Computed values

Ta7Ir (space group Pm-3); M06-SX; computed electronic band gap: 0.0 eV
orthorhombic Cr2NbTiN4 (space group Pmm2), at 4.5 GPa; DFT (PBEsol); total magnetic moment per atom: 0.4 μB per atom
Na2GaH5 (space group P4/mmm); DFT-LDA; volume per atom: 11 Å³/atom
Ti7Te (space group Fm-3m), at 3 GPa; r2SCAN meta-GGA; N(E) within ~0.2 eV of EF: 1.252 states/eV per atom
tetragonal TlGaFe6 (space group P4/mmm), +0.75% biaxial strain in the (001) plane; DFT (PBEsol); strain component in the direction normal to (001): -1.132 %
hexagonal PtAu5 (space group P-62m); EAM (force field); volume per atom: 17 Å³/atom
trigonal PbBa2Te3 (space group P-3m1); r2SCAN meta-GGA; electron effective mass m*: 0.30 m0
Hg3BeTe4 (space group R3m); DFT-LDA (remark: doubtful: it includes the strain energy of another functional's geometry); formation enthalpy: -0.1 eV per atom
cubic BaTiO3 (space group Pm-3m); GW (G0W0 from PBE); computed smallest valence-to-conduction band gap at the same k-point: 3.152 eV; vs expt.: band gap 3.41 eV (thermal gap from high-temperature equilibrium conductivity (above 600 C), conductivity minimum vs PO2)
triclinic C24H18N6 (space group P-1); rVV10 (remark: without LO-TO splitting); highest Γ-point phonon frequency: 3193 1/cm
Co2FeNiS6 (space group R3), +1.5% uniaxial strain along [0001], other dimensions held; DFT (PBEsol); mean distance to the closest neighbouring atom: 2.192 Å; shortest Co–neighbor distance in the first coordination shell: 2.186 Å; longest Co bond length in the first coordination shell: 2.279 Å
A15 AlMo3 (space group Pm-3n), +2.25% biaxial strain in the (111) plane; r2SCAN meta-GGA (remark: doubtful: the average over energy may be far from the value at the Fermi level itself, and can even change the other way); N(E) within ~0.2 eV of EF: 0.467 states/eV per atom
tetragonal Fe4PdPt3 (space group P4mm); DFT (PBEsol); formation enthalpy: -0.1 eV per atom
rhombohedral In2AuAg3MgCa (space group R-3m); DFT (PBEsol); density: 8.595 g/cm³; mean distance to the closest neighbouring atom: 2.850 Å; lattice parameter a: 4.763 Å; unit-cell edge length c: 48.06 Å
tetragonal MnB (space group I41/amd), at 10 GPa; r2SCAN meta-GGA; total magnetic moment per atom: 1.1 μB per atom; vs expt.: MnB (Pnma) at ambient pressure: saturation moment per atom 0.9182 μB (powder, magnetometry)
NbMoCo (space group Cm); r2SCAN meta-GGA; volume per atom: 15 Å³/atom
monoclinic AlCu4Ir2 (space group C2/m); DFT-LDA (remark: doubtful: it includes the strain energy of another functional's geometry); formation enthalpy: -0.2 eV per atom
Sr2MgI6 (space group C2/m); r2SCAN+D3(BJ); electron effective mass m*: 0.42 m0
SnGeSi3 (space group Imm2); r2SCAN meta-GGA (remark: doubtful); electron effective mass m*: 0.27 m0
hexagonal BiBr2I (space group P63/mmc); WC (remark: doubtful); N(E) within ~0.2 eV of EF: 0.854 states/eV per atom
orthorhombic PdPt2Ru8Mn (space group Amm2); MACE-MPA-0 (machine-learned potential) (remark: not the ground state); lowest optical-branch frequency at the BZ center (negative for an imaginary mode): 91.87 1/cm
alpha-CF4 (space group C2/c), at 4 GPa; MN12-SX; computed electronic band gap: 12.7 eV
rhombohedral Cu3IrY2 (space group R-3m); r2SCAN meta-GGA; density: 9.227 g/cm³; mean distance to the closest neighbouring atom: 2.731 Å; lattice parameter a: 5.132 Å; unit-cell edge length c: 13.27 Å; avg. NN distance at the Cu site (6 neighbors): 2.598 Å
orthorhombic AlIn4P4Sb (space group Imm2); r2SCAN meta-GGA; median of the energy distribution of optical transitions: 4.269 eV
hexagonal Ga2La (space group P6/mmm), +1% uniaxial strain along [1-100]; HISS; lowest optical-branch frequency at the BZ center (negative for an imaginary mode): 71.97 1/cm
C5H3BrN2Se2 (space group P1), at 4 GPa; HSE06+BSE; electron–hole binding energy of the lowest direct excitonic state: 0.599 eV; E_opt (first bright exciton): 2.549 eV
trigonal Ga2P2SnO8 (space group P-3); r2SCAN+rVV10; density: 3.934 g/cm³; mean distance to the closest neighbouring atom: 1.695 Å; lattice parameter a: 4.953 Å; unit-cell edge length c: 8.903 Å; avg. NN distance at the Ga site (10 neighbors): 2.936 Å
hexagonal Ti2Se3Te (space group P-6m2), +2.4% uniaxial strain along [0001]; v2-sregTM; computed electronic band gap: 0.0 eV
tetragonal In2ZnY (space group P4/nmm); PET-OMAD-S (machine-learned potential); volume per atom: 22 Å³/atom
tetragonal Al2Ag5Y (space group I4/mmm); SG4; computed electronic band gap: 0.0 eV
orthorhombic Cu5Ni (space group Cmmm); DFT-LDA; N(E) within ~0.2 eV of EF: 0.373 states/eV per atom
trigonal GeSi5 (space group P-3m1), -1% uniaxial strain along [0001]; Tersoff (force field); lowest optical-branch frequency at the BZ center (negative for an imaginary mode): 63.04 1/cm